Relaxed structures from a DFT study of Er on Al's site in MgAl2O4 (Fd-3m)

They can include metastable forms and reference structures, such as a clean host or a free molecule. Learned potentials proposed many of the starting structures, and made any amorphous part.

A periodic cell (Al23ErMg12O48), relaxed in r2SCAN with forces of up to 0.11 eV/Å left:
84
Lattice="-8.0847 -4.0424 4.0424 -4.0424 4.0424 8.0847 -4.0424 8.0847 -4.0424" pbc="T T T"
Al -6.065 8.081 -2.018
Al -3.989 6.13 -1.945
O -5.924 6.161 -1.925
O -9.943 3.965 -0.126
O -4.164 6.205 -0.055
O -5.978 7.959 -0.11
Al -2.021 2.023 0.002
Al -8.043 4.041 -0.041
Al -6.062 6.061 -0.002
O -3.927 1.902 0.116
O -6.144 4.164 0.109
O -7.96 5.92 0.054
Mg -7.078 1.009 1.014
Mg -11.154 4.992 0.97
Mg -7.069 9.107 0.978
O -3.932 0.104 1.913
O -2.134 1.907 1.915
O -7.958 4.117 1.858
Al -8.134 5.992 1.944
O -6.199 5.963 1.924
O -8.269 7.896 1.906
O -10.161 1.965 1.963
Al -4.04 2.021 2.021
Al -6.057 4.043 2.016
Al -10.038 0.052 2.087
O -5.946 2.131 2.124
O -4.148 3.938 2.126
O -10.046 6.118 2.078
O -8.159 -0.112 2.163
O -12.25 3.964 2.181
Mg -5.055 -1.012 3.035
Mg -5.02 7.059 3.027
Mg -9.053 3.091 3.071
O -8.204 -1.933 3.92
O -4.152 2.135 3.925
O -5.943 3.927 3.93
O -8.271 5.94 3.852
O -10.218 7.896 3.854
O -9.96 -0.112 3.966
Al -8.081 -0.002 4.042
Al -6.059 2.018 4.037
Al -4.033 4.04 4.034
Al -10.18 5.993 3.992
Er -8.082 8.08 4.042
O -6.202 0.11 4.117
Al -12.165 4.041 4.081
O -7.961 1.93 4.162
O -10.266 4.117 4.166
O -12.071 5.919 4.165
O -5.946 8.272 4.228
O -7.894 10.222 4.23
Mg -11.11 1.009 5.045
Mg -7.063 5.018 5.061
Mg -11.145 9.108 5.055
O -8.007 0.109 5.92
O -3.929 4.155 5.944
O -10.2 5.964 5.924
Al -6.127 -0.053 5.997
O -6.16 1.887 5.963
O -12.014 4.165 5.98
Al -8.086 2.017 6.065
Al -10.106 4.042 6.067
Al -12.125 6.063 6.062
O -12.235 7.96 6.145
Al -14.143 8.081 6.058
O -9.999 2.131 6.177
O -8.193 3.926 6.18
O -14.05 6.16 6.201
O -5.961 6.195 6.16
O -7.895 8.269 6.177
Mg -9.089 -1.012 7.069
Mg -5.058 3.063 7.065
Mg -9.095 7.059 7.105
O -8.198 2.136 7.972
O -9.998 3.937 7.975
O -12.178 6.205 7.96
Al -10.103 2.019 8.084
Al -8.09 4.041 8.09
Al -14.068 6.132 8.133
O -10.21 0.102 8.192
O -12.008 1.903 8.196
O -6.18 4.155 8.196
O -10.208 1.908 9.989
Al -12.122 2.022 10.103

A periodic cell (Al23ErMg12O48, charge +2), relaxed in r2SCAN with forces of up to 0.36 eV/Å left:
84
Lattice="-8.0847 -4.0424 4.0424 -4.0424 4.0424 8.0847 -4.0424 8.0847 -4.0424" pbc="T T T"
Al -6.052 8.052 -2.024
O -5.882 6.113 -1.942
Al -3.969 6.165 -1.933
O -9.965 4.015 -0.111
O -4.122 6.2 -0.057
O -5.94 7.912 -0.131
Al -8.071 4.043 -0.011
Al -6.036 6.012 -0.004
Al -2.015 1.987 0.065
O -6.185 4.109 0.105
O -3.908 1.882 0.158
O -7.933 5.975 0.151
Mg -6.892 9.206 0.89
Mg -7.109 1.015 1.011
Mg -11.111 5.082 1
O -10.143 1.813 1.82
O -3.918 0.057 1.927
O -7.971 4.072 1.884
O -6.12 5.818 1.906
O -2.128 1.864 1.963
Al -6.044 3.958 2.021
Al -7.996 5.921 2.041
O -8.24 -0.091 2.147
Al -4.035 1.972 2.055
O -5.948 2.075 2.149
O -9.904 6.271 2.059
O -4.147 3.883 2.156
O -12.196 3.964 2.162
Al -10.091 0.02 2.32
O -7.452 7.994 2.328
Mg -4.931 6.961 2.853
Mg -9.083 3.002 3.028
Mg -5.051 -1.016 3.07
O -6.375 8.166 3.408
O -10.365 7.91 3.83
O -8.207 -1.909 3.926
O -8.273 5.97 3.878
O -4.158 2.101 3.963
O -5.95 3.891 3.952
Al -10.192 5.962 3.972
O -9.965 -0.129 4.08
Al -8.095 0 4.052
Al -6.055 2.003 4.064
Al -12.144 4.041 4.061
Al -4.052 4.042 4.055
O -10.245 4.12 4.113
O -12.07 5.922 4.125
O -6.19 0.09 4.198
O -7.967 1.91 4.166
O -7.916 10.205 4.23
Er -8.369 8.091 4.319
Mg -11.138 0.991 5.109
Mg -7.054 5.02 5.059
Mg -11.232 9.176 5.072
O -8.125 0.129 5.921
O -11.995 4.211 5.942
O -10.187 6.01 5.886
Al -6.367 -0.024 6.047
O -6.164 1.834 6
O -3.949 4.192 5.952
Al -12.122 6.113 6.04
Al -8.149 2.055 6.059
Al -10.102 4.074 6.054
O -14.032 6.306 6.125
O -10.046 2.178 6.173
O -8.198 3.943 6.172
O -5.995 6.246 6.167
O -12.231 8.017 6.188
O -7.871 8.256 6.313
Mg -9.148 -0.993 7.098
Mg -5.06 3.068 7.053
Mg -9.111 6.993 7.187
O -12.277 6.151 7.937
O -8.241 2.161 7.951
O -10.01 3.984 7.963
Al -14.164 6.211 8
Al -10.138 2.07 8.08
Al -8.096 4.043 8.098
O -10.237 0.157 8.191
O -12.045 1.94 8.202
O -6.171 4.142 8.2
O -10.23 1.967 9.993
Al -10.104 0.084 10.089
Al -12.146 2.038 10.099

A periodic cell (Al23ErMg12O48, charge -2), relaxed in r2SCAN with forces of up to 0.13 eV/Å left:
84
Lattice="-8.0847 -4.0424 4.0424 -4.0424 4.0424 8.0847 -4.0424 8.0847 -4.0424" pbc="T T T"
Al -6.077 8.084 -1.998
O -5.936 6.196 -1.898
Al -3.961 6.164 -1.919
O -9.9 3.992 -0.152
Al -8.005 4.04 -0.08
O -6.014 7.976 -0.083
Al -2.01 2.016 0.003
O -7.947 5.899 0.024
Al -6.061 6.06 -0.004
O -4.178 6.225 -0.028
O -3.927 1.91 0.111
O -6.11 4.146 0.076
Mg -11.181 4.921 0.943
Mg -7.083 1.016 1.007
Mg -7.11 9.092 1.07
O -7.933 4.088 1.812
O -8.339 7.81 1.842
O -3.943 0.109 1.909
O -2.138 1.91 1.916
O -6.187 5.926 1.889
Al -8.163 5.96 1.914
O -10.106 2.027 2.018
Al -4.039 2.02 2.019
Al -6.047 4.04 1.993
O -10.104 6.06 2.02
Al -10.017 0.089 2.106
O -5.94 2.13 2.125
O -4.138 3.93 2.132
O -8.134 -0.114 2.18
O -12.275 3.992 2.224
Mg -5.05 -1.017 3.042
Mg -9.025 3.164 3.099
Mg -5.118 7.072 3.072
O -8.363 5.831 3.761
O -10.281 7.81 3.785
O -8.189 -1.939 3.934
O -4.153 2.132 3.93
O -5.954 3.936 3.925
O -9.943 -0.114 3.989
Al -8.081 -0.001 4.043
Al -6.068 2.026 4.039
Al -4.044 4.043 4.045
Al -10.21 5.959 3.961
Er -8.076 8.066 4.048
O -6.218 0.114 4.098
Al -12.204 4.04 4.119
O -7.972 1.938 4.152
O -10.312 4.088 4.19
O -12.1 5.899 4.177
O -7.812 10.316 4.312
Mg -11.117 1.016 5.041
Mg -7.086 5.109 5.037
Mg -11.054 9.091 5.013
O -8.026 0.114 5.905
O -6.192 1.897 5.932
O -10.234 5.926 5.937
Al -6.143 -0.09 5.981
O -12.048 4.146 6.014
O -3.924 4.146 5.956
Al -14.122 8.084 6.047
Al -8.084 2.025 6.056
Al -10.131 4.04 6.076
Al -12.127 6.06 6.062
O -12.207 7.976 6.11
O -9.998 2.13 6.183
O -8.198 3.935 6.169
O -14.021 6.196 6.188
O -5.923 6.183 6.201
O -7.821 8.361 6.247
Mg -9.052 7.073 7.007
Mg -9.082 -1.017 7.074
Mg -5.036 2.983 7.088
O -12.152 6.225 7.946
O -8.193 2.132 7.971
O -9.992 3.93 7.985
Al -10.104 2.02 8.084
Al -8.078 4.043 8.079
O -10.215 0.109 8.181
O -12.013 1.91 8.197
O -6.168 4.146 8.2
Al -14.043 6.164 8.164
O -13.961 4.32 8.346
O -10.208 1.91 9.985
Al -12.12 2.016 10.113

A periodic cell (Al23ErMg12O48, charge -2, atomic moments summing to 1.2 μB), relaxed in r2SCAN:
84
Lattice="-8.0847 -4.0424 4.0424 -4.0424 4.0424 8.0847 -4.0424 8.0847 -4.0424" pbc="T T T"
O -5.935 6.174 -1.951
Al -3.953 6.168 -1.955
O -3.739 4.374 -1.789
O -9.939 3.983 -0.159
Al -8.011 4.025 -0.108
Al -6.059 6.025 -0.053
O -4.2 6.231 -0.062
O -6.032 7.958 -0.126
Al -2.002 2.04 0.008
O -6.106 4.113 -0.002
O -7.959 5.897 0
O -3.916 1.915 0.124
Mg -7.106 1.039 0.986
Mg -11.164 4.958 0.96
Mg -7.104 9.077 1.023
O -7.915 4.062 1.749
O -6.177 5.893 1.809
O -3.942 0.109 1.902
O -2.136 1.912 1.916
Al -8.138 5.95 1.903
O -8.26 7.833 1.936
Al -2.038 -0.005 2.019
Al -4.039 2.025 2.015
O -10.1 2.111 2.024
Al -6.044 4.025 1.953
O -10.116 6.126 2.01
Al -10.126 8.019 1.998
Al -9.975 0.158 2.148
O -5.935 2.122 2.12
O -4.138 3.935 2.121
O -8.1 -0.081 2.216
O -12.282 3.983 2.185
Mg -5.061 -1.003 3.034
Mg -8.987 3.257 3.137
Mg -5.196 7.012 3.125
O -8.45 5.633 3.674
O -4.146 2.14 3.931
O -5.954 3.932 3.923
O -10.187 7.834 3.864
O -8.172 -1.918 3.952
O -9.907 -0.081 4.023
Al -4.057 4.06 4.037
Al -10.221 5.95 3.985
Al -8.043 0.012 4.081
O -6.174 0.135 4.142
Al -6.055 2.042 4.051
Al -12.231 4.025 4.112
O -7.948 1.958 4.176
O -10.375 4.062 4.209
O -12.124 5.897 4.165
Er -7.956 7.857 4.168
O -7.867 10.202 4.258
Mg -11.137 1.039 5.018
Mg -7.097 5.179 5.027
Mg -11.101 9.077 5.021
O -7.982 0.135 5.95
O -10.315 5.893 5.946
O -6.142 1.892 5.982
O -12.126 4.114 6.017
O -3.929 4.159 5.953
Al -8.073 2.041 6.068
Al -10.171 4.025 6.08
Al -12.177 6.025 6.064
O -12.25 7.958 6.092
O -10.004 2.122 6.189
O -8.2 3.931 6.17
O -14.076 6.174 6.189
O -5.89 6.226 6.234
Mg -8.999 7.012 6.927
Mg -9.089 -1.004 7.062
Mg -5.027 3.032 7.096
O -12.186 6.231 7.924
O -8.192 2.14 7.978
O -10.003 3.935 7.985
Al -10.109 2.025 8.084
Al -8.086 4.06 8.067
O -10.221 0.109 8.182
O -11.999 1.915 8.207
O -6.17 4.159 8.194
Al -14.079 6.168 8.17
O -13.913 4.374 8.384
O -10.207 1.912 9.988
Al -10.104 -0.005 10.086
Al -12.115 2.04 10.122

A periodic cell (Al23ErMg12O48, charge -1, atomic moments summing to 0.6 μB), relaxed in r2SCAN with forces of up to 0.13 eV/Å left:
84
Lattice="-8.0847 -4.0424 4.0424 -4.0424 4.0424 8.0847 -4.0424 8.0847 -4.0424" pbc="T T T"
Al -6.072 8.081 -2.009
Al -3.98 6.144 -1.935
O -5.933 6.177 -1.912
O -9.924 3.976 -0.138
Al -8.028 4.039 -0.059
O -5.996 7.966 -0.099
Al -2.019 2.018 0
O -7.955 5.907 0.04
Al -6.063 6.06 -0.003
O -4.171 6.213 -0.044
O -3.93 1.905 0.112
O -6.131 4.154 0.094
Mg -7.08 1.011 1.009
Mg -11.167 4.959 0.957
Mg -7.09 9.097 1.02
O -7.948 4.102 1.838
O -3.939 0.104 1.91
O -2.138 1.907 1.912
O -6.194 5.943 1.907
Al -8.147 5.976 1.93
O -8.309 7.852 1.868
O -10.138 1.992 1.986
Al -4.041 2.018 2.019
Al -6.054 4.04 2.005
O -10.073 6.086 2.05
Al -10.03 0.067 2.094
O -5.945 2.129 2.124
O -4.144 3.932 2.128
O -8.149 -0.114 2.17
O -12.263 3.976 2.199
Mg -5.054 -1.018 3.036
Mg -5.065 7.067 3.046
Mg -9.044 3.119 3.08
O -8.314 5.89 3.812
O -10.259 7.849 3.814
O -8.2 -1.939 3.924
O -4.154 2.131 3.926
O -5.949 3.928 3.926
O -9.954 -0.114 3.975
Al -8.084 -0.004 4.039
Al -6.065 2.018 4.037
Al -4.04 4.039 4.038
Al -10.195 5.975 3.977
Er -8.085 8.081 4.042
O -6.214 0.108 4.105
Al -12.183 4.038 4.096
O -7.968 1.932 4.155
O -10.287 4.101 4.176
O -12.086 5.906 4.169
O -5.91 8.313 4.266
O -7.854 10.272 4.268
Mg -11.114 1.011 5.043
Mg -7.075 5.05 5.049
Mg -11.103 9.096 5.034
O -8.019 0.108 5.909
O -6.177 1.889 5.947
O -3.928 4.15 5.948
O -10.216 5.943 5.93
Al -6.138 -0.074 5.986
O -12.03 4.154 5.994
Al -8.086 2.018 6.059
Al -10.119 4.039 6.07
Al -12.127 6.06 6.061
O -12.223 7.966 6.128
Al -14.134 8.081 6.052
O -9.999 2.128 6.179
O -8.197 3.928 6.175
O -14.037 6.177 6.191
O -5.948 6.188 6.175
O -7.858 8.311 6.214
Mg -9.087 -1.018 7.07
Mg -5.051 3.028 7.074
Mg -9.079 7.066 7.06
O -8.198 2.131 7.97
O -9.996 3.931 7.979
O -12.167 6.214 7.953
Al -10.105 2.017 8.082
Al -8.086 4.039 8.084
Al -14.058 6.145 8.144
O -10.214 0.103 8.185
O -12.013 1.905 8.194
O -6.176 4.15 8.196
O -10.211 1.907 9.985
Al -12.124 2.018 10.105

A periodic cell (Al23ErMg12O48, charge +1, atomic moments summing to 0.9 μB), relaxed in r2SCAN with forces of up to 0.10 eV/Å left:
84
Lattice="-8.0847 -4.0424 4.0424 -4.0424 4.0424 8.0847 -4.0424 8.0847 -4.0424" pbc="T T T"
Al -3.99 6.14 -1.946
O -5.92 6.163 -1.926
O -9.942 3.966 -0.127
O -4.163 6.203 -0.056
O -5.976 7.955 -0.111
Al -2.022 2.024 0.003
Al -8.045 4.041 -0.039
Al -6.062 6.062 -0.001
O -3.928 1.903 0.114
O -6.146 4.168 0.11
O -7.96 5.921 0.054
Mg -7.07 1.009 1.013
Mg -11.158 4.998 0.966
Mg -7.063 9.116 0.976
O -3.931 0.105 1.911
O -2.134 1.907 1.915
O -7.956 4.116 1.859
Al -8.132 5.984 1.944
O -6.202 5.961 1.924
O -8.269 7.891 1.907
Al -2.026 -0.001 2.021
O -10.162 1.966 1.961
Al -4.04 2.02 2.021
Al -6.054 4.039 2.02
Al -10.033 0.056 2.091
O -5.946 2.131 2.124
O -4.149 3.936 2.129
O -10.044 6.115 2.079
O -8.158 -0.109 2.16
O -12.25 3.965 2.181
Mg -5.055 -1.013 3.028
Mg -5.017 7.05 3.022
Mg -9.049 3.084 3.074
O -8.206 -1.928 3.918
O -4.152 2.135 3.928
O -5.944 3.923 3.931
O -8.268 5.942 3.856
O -10.217 7.891 3.855
O -9.963 -0.109 3.965
Al -8.082 -0.002 4.042
Al -6.058 2.016 4.036
Al -4.034 4.04 4.035
Al -10.179 5.984 3.992
Er -8.083 8.082 4.042
O -6.2 0.107 4.117
Al -12.162 4.041 4.079
O -7.959 1.925 4.165
O -10.265 4.116 4.167
O -12.07 5.922 4.164
O -5.948 8.275 4.227
O -7.897 10.224 4.227
Mg -11.11 1.01 5.054
Mg -7.058 5.016 5.066
Mg -11.148 9.116 5.061
O -8.007 0.107 5.923
O -3.93 4.159 5.944
O -10.2 5.961 5.922
Al -6.132 -0.059 5.991
O -6.156 1.875 5.967
O -12.014 4.168 5.978
Al -8.087 2.016 6.066
Al -10.103 4.039 6.07
Al -12.125 6.062 6.062
O -12.235 7.956 6.148
O -9.999 2.131 6.178
O -8.192 3.922 6.18
O -14.05 6.163 6.203
O -5.966 6.207 6.157
O -7.896 8.275 6.176
Mg -9.096 -1.013 7.069
Mg -5.064 3.066 7.06
Mg -9.102 7.05 7.107
O -8.196 2.135 7.972
O -9.995 3.935 7.975
O -12.179 6.203 7.961
Al -10.103 2.02 8.084
Al -8.089 4.04 8.089
Al -14.069 6.14 8.133
O -10.213 0.105 8.192
O -12.01 1.904 8.195
O -6.179 4.159 8.194
O -10.208 1.907 9.989
Al -10.103 0 10.097
Al -12.12 2.024 10.102

A periodic cell (Al51ErMg26O104), relaxed in r2SCAN with forces of up to 0.11 eV/Å left:
182
Lattice="12.1271 4.0424 0 4.0424 0 12.1271 0 -12.1271 4.0424" pbc="T T T"
Mg 9.087 1.008 1.012
O 1.91 -2.121 1.919
O 9.989 -2.128 1.912
O 4.153 0.061 1.861
O 12.234 0.128 1.928
Al 2.023 -4.03 2.03
Al 8.084 -2.018 2.019
Al 6.063 -0.005 2.017
Al 12.121 2.027 2.031
O 3.936 -4.143 2.133
O 6.178 -1.913 2.131
O 7.972 -0.107 2.134
O 10.202 2.126 2.133
Mg 7.081 -5.044 3.034
Mg 3.032 -1.001 3.035
Mg 11.108 -1.002 3.026
O 6.183 -8.202 3.934
O 11.998 -5.955 3.91
O 3.928 -5.942 3.929
O 10.198 -4.152 3.909
O 2.133 -4.147 3.938
O 7.974 -1.913 3.931
O 6.175 -0.117 3.929
O 11.994 2.12 3.939
Al 8.09 -8.089 4.041
Al 2.015 -6.06 4.033
Al 10.097 -6.066 4.031
Al 4.044 -4.034 4.041
Al 12.096 -4.032 4.004
Al 6.065 -2.023 4.041
Al 8.081 -0.007 4.046
Al 10.092 2.01 4.043
O 4.154 -10.266 4.101
O 1.862 -7.973 4.098
O 9.997 -7.978 4.148
O 8.19 -6.176 4.149
O 12.232 -2.114 4.141
O 5.955 -3.932 4.153
O 4.154 -2.124 4.152
O 1.857 0.061 4.156
O 9.988 0.104 4.154
O 8.191 1.9 4.162
Mg 0.959 -11.167 5.002
Mg 5.065 -7.061 5.015
Mg 9.105 -3.025 5.044
Mg 13.134 1.015 5.048
Mg 5.064 0.975 5.067
O 3.853 -8.273 5.939
O 8.197 -7.972 5.947
O 10 -6.175 5.944
O 4.159 -3.924 5.949
O 12.187 -3.93 5.897
Al 3.985 -10.182 5.985
O 5.926 -10.212 5.959
Al 1.944 -8.14 5.983
O 1.916 -6.2 5.951
O 5.956 -2.125 5.951
O 8.19 0.107 5.957
O 9.995 1.904 5.957
O 2.069 -10.056 6.112
Al 10.098 -8.088 6.062
Al 8.093 -6.058 6.059
Al 6.072 -4.036 6.062
Al 4.043 -2.021 6.063
Al 12.124 -2.018 6.052
Al 10.106 0 6.063
Al 8.088 2.018 6.075
Al 14.139 4.036 6.065
O 11.996 -8.205 6.18
O 6.172 -5.957 6.199
O 7.984 -4.148 6.153
O 2.129 -1.917 6.176
O 10.217 -1.904 6.169
O 3.925 -0.117 6.177
O 12.022 -0.107 6.169
Mg 7.11 -9.107 7.065
Mg 11.123 -5.055 7.067
Mg 3.021 -5.017 7.059
Mg 7.078 -1.015 7.078
O 3.851 -10.232 7.895
O 1.897 -8.273 7.893
Al 1.941 -10.182 8.029
O 10.188 -8.21 7.979
O 8.028 -5.905 7.97
O 6.228 -4.103 7.971
O 3.931 -1.918 7.975
O 12.021 -1.899 7.964
O 10.224 -0.103 7.972
Er 4.042 -8.085 8.085
Al 12.088 -8.112 8.101
Al 6.144 -5.987 8.14
Al 8.124 -4.015 8.068
Al 10.12 -2.009 8.083
Al 4.041 -0.007 8.085
Al 12.131 0.007 8.08
Al 14.147 2.024 8.085
O 12.183 -6.222 8.199
O 10.024 -3.917 8.19
O 8.218 -2.119 8.187
O 5.952 0.105 8.188
O 14.038 0.118 8.197
O 12.238 1.914 8.195
O 6.188 -7.896 8.275
O 4.234 -5.938 8.274
Mg 9.088 -7.072 9.101
Mg 5.053 -3.041 9.091
Mg 13.102 -3.019 9.104
Mg 9.104 1.003 9.101
O 12.228 -7.979 10.016
O 14.04 -6.17 9.97
O 8.216 -3.921 9.988
O 10.011 -2.125 9.993
O 4.149 0.101 9.994
O 12.24 0.107 9.992
O 14.034 1.913 9.995
O 6.015 -6.114 10.057
Al 12.119 -6.069 10.109
Al 10.113 -4.039 10.106
Al 8.091 -2.026 10.095
Al 6.062 -0.012 10.096
Al 14.149 0.005 10.109
Al 12.128 2.018 10.107
O 6.169 -9.969 10.218
Al 6.14 -8.029 10.185
O 4.231 -7.896 10.23
Al 4.1 -5.987 10.184
O 10.212 -5.952 10.225
O 12.015 -4.155 10.221
O 6.175 -1.921 10.207
O 14.287 -1.914 10.21
O 7.978 -0.127 10.198
O 10.223 2.128 10.214
O 8.024 -8.196 10.272
O 3.933 -4.102 10.265
Mg 11.107 -9.102 11.125
Mg 11.126 -1.008 11.114
Mg 15.154 3.026 11.111
Mg 3.02 -9.108 11.154
Mg 7.127 -5.002 11.167
O 7.981 -10.013 12.028
O 14.257 -8.195 12.016
O 12.022 -5.95 12.02
O 10.215 -4.149 12.021
O 7.98 -1.93 12.002
O 6.174 -0.127 11.999
O 14.242 -0.105 12.02
O 12.018 2.128 12.02
Al 6.07 -10.109 12.136
O 6.223 -8.196 12.071
Al 10.115 -6.061 12.138
O 3.932 -5.903 12.068
Al 12.122 -4.038 12.127
Al 6.064 -2.021 12.127
Al 14.148 -2.014 12.131
Al 8.095 -0.032 12.095
Al 10.108 2.014 12.123
O 4.157 -10.227 12.24
Al 8.116 -8.095 12.165
Al 4.032 -4.01 12.159
O 14.029 -3.926 12.235
O 12.237 -2.128 12.233
O 10.012 0.105 12.234
O 10.014 -7.975 12.26
O 8.214 -6.171 12.26
O 5.954 -3.915 12.255
O 4.148 -2.112 12.252
Mg 5.056 -7.07 13.136
Mg 13.131 -7.083 13.134
Mg 9.101 -3.026 13.143
O 5.951 -10.227 14.042
O 12.231 -3.928 14.033
Al 4.036 -10.113 14.141
O 8.212 -7.974 14.064
O 10.007 -6.17 14.052
Al 14.135 -4.044 14.136
O 3.915 -8.195 14.232
Al 10.119 -8.083 14.16
Al 8.091 -6.056 14.156
O 14.248 -5.957 14.244
O 12.023 -8.199 14.263
O 6.176 -5.942 14.255
Mg 7.071 -9.099 15.161

A periodic cell (Al23ErMg12O48), relaxed in HSE06:
84
Lattice="-8.0847 -4.0424 4.0424 -4.0424 4.0424 8.0847 -4.0424 8.0847 -4.0424" pbc="T T T"
Al -6.066 8.081 -2.019
Al -3.986 6.138 -1.94
O -5.923 6.161 -1.926
O -9.939 3.965 -0.128
O -4.165 6.21 -0.054
O -5.978 7.958 -0.112
Al -2.021 2.022 0.002
Al -8.042 4.041 -0.042
Al -6.061 6.062 -0.001
O -3.927 1.902 0.117
O -6.144 4.166 0.11
O -7.957 5.915 0.052
Mg -7.078 1.01 1.014
Mg -11.157 4.988 0.967
Mg -7.07 9.106 0.972
O -3.932 0.102 1.913
O -2.136 1.907 1.914
O -7.956 4.116 1.855
Al -8.136 5.986 1.938
O -6.199 5.963 1.924
O -8.275 7.889 1.89
O -10.157 1.969 1.967
Al -4.04 2.02 2.02
Al -6.056 4.043 2.017
Al -10.032 0.056 2.092
O -5.944 2.132 2.125
O -4.148 3.937 2.127
O -10.05 6.113 2.074
O -8.158 -0.112 2.167
O -12.251 3.965 2.184
Mg -5.055 -1.013 3.037
Mg -5.013 7.061 3.029
Mg -9.05 3.095 3.073
O -8.277 5.925 3.846
O -10.234 7.889 3.848
O -8.206 -1.935 3.918
O -4.153 2.137 3.923
O -5.942 3.925 3.93
O -9.957 -0.112 3.966
Al -8.082 -0.002 4.042
Al -6.059 2.017 4.038
Al -4.033 4.041 4.034
Al -10.186 5.987 3.988
Er -8.082 8.082 4.042
O -6.208 0.109 4.116
Al -12.165 4.041 4.082
O -7.959 1.932 4.164
O -10.268 4.117 4.168
O -12.072 5.915 4.166
O -5.93 8.278 4.234
O -7.888 10.24 4.236
Mg -11.11 1.01 5.045
Mg -7.064 5.012 5.06
Mg -11.151 9.106 5.053
O -8.007 0.109 5.916
O -3.928 4.156 5.943
O -10.2 5.963 5.924
Al -6.133 -0.059 5.991
O -6.159 1.885 5.964
O -12.014 4.166 5.979
Al -8.086 2.017 6.065
Al -10.107 4.043 6.067
Al -12.125 6.062 6.062
O -12.236 7.958 6.146
Al -14.143 8.081 6.058
O -9.998 2.132 6.179
O -8.194 3.925 6.182
O -14.05 6.161 6.201
O -5.963 6.197 6.16
O -7.889 8.277 6.193
Mg -9.087 -1.013 7.069
Mg -5.058 3.069 7.065
Mg -9.095 7.06 7.11
O -8.201 2.137 7.971
O -9.997 3.937 7.976
O -12.177 6.209 7.958
Al -10.104 2.02 8.084
Al -8.089 4.041 8.09
Al -14.063 6.138 8.137
O -10.211 0.102 8.192
O -12.006 1.902 8.197
O -6.181 4.156 8.195
O -10.209 1.907 9.988
Al -12.122 2.022 10.103

A periodic cell (Al23ErMg12O48, charge +1, net moment 1 μB), relaxed in HSE06:
84
Lattice="-8.0847 -4.0424 4.0424 -4.0424 4.0424 8.0847 -4.0424 8.0847 -4.0424" pbc="T T T"
Al -3.993 6.17 -1.956
O -5.924 6.167 -1.927
O -9.934 3.97 -0.118
O -4.161 6.195 -0.072
O -5.97 7.954 -0.11
Al -2.028 2.024 -0.004
Al -8.045 4.029 -0.037
Al -6.055 6.067 0.004
O -3.93 1.907 0.113
O -6.154 4.178 0.109
O -7.962 5.949 0.088
Mg -7.008 9.165 0.934
Mg -7.066 1.01 1.011
Mg -11.155 5.003 0.965
O -3.93 0.104 1.91
O -2.141 1.909 1.913
O -7.957 4.088 1.862
O -6.207 5.958 1.936
O -8.266 7.893 1.858
Al -2.028 0.002 2.014
O -10.17 1.955 1.961
Al -4.04 2.02 2.018
Al -6.048 4.034 2.026
Al -8.132 5.914 1.969
Al -10.001 0.052 2.076
O -5.94 2.128 2.131
O -4.151 3.938 2.129
O -10.036 6.126 2.079
O -8.14 -0.106 2.171
O -12.25 3.976 2.18
Mg -5.055 -1.012 3.017
Mg -5.003 7.054 3.027
Mg -9.057 3.065 3.08
O -8.272 5.94 3.843
O -10.222 7.893 3.842
O -8.21 -1.922 3.921
O -9.978 -0.103 3.945
O -4.153 2.139 3.926
O -5.942 3.921 3.936
Al -8.093 -0.004 4.041
Al -6.051 2.021 4.047
Al -4.032 4.047 4.039
Al -10.19 5.983 3.994
Er -8.074 8.091 4.046
O -6.176 0.099 4.147
Al -12.156 4.044 4.077
O -7.948 1.914 4.166
O -10.263 4.117 4.16
O -12.074 5.922 4.165
O -5.934 8.276 4.227
O -7.89 10.236 4.226
Mg -11.111 1.01 5.056
Mg -7.058 5.015 5.063
Mg -11.152 9.115 5.051
O -8.034 0.105 5.914
O -3.927 4.159 5.949
O -10.201 5.964 5.916
Al -6.202 -0.058 6.016
O -6.161 1.867 5.977
O -12.014 4.164 5.97
Al -8.095 2.026 6.067
Al -10.107 4.04 6.066
Al -12.12 6.064 6.063
O -9.999 2.134 6.175
O -8.193 3.926 6.174
O -14.041 6.17 6.209
O -5.959 6.209 6.152
O -12.229 7.972 6.157
O -7.91 8.264 6.159
Mg -9.104 -1.014 7.072
Mg -5.066 3.077 7.061
Mg -9.122 7.041 7.122
O -8.202 2.137 7.967
O -9.995 3.939 7.97
O -12.173 6.205 7.958
Al -10.103 2.022 8.082
Al -8.091 4.042 8.085
Al -14.058 6.143 8.136
O -10.212 0.101 8.198
O -12.002 1.904 8.2
O -6.183 4.163 8.19
O -10.209 1.908 9.99
Al -10.099 0.007 10.104
Al -12.117 2.019 10.103
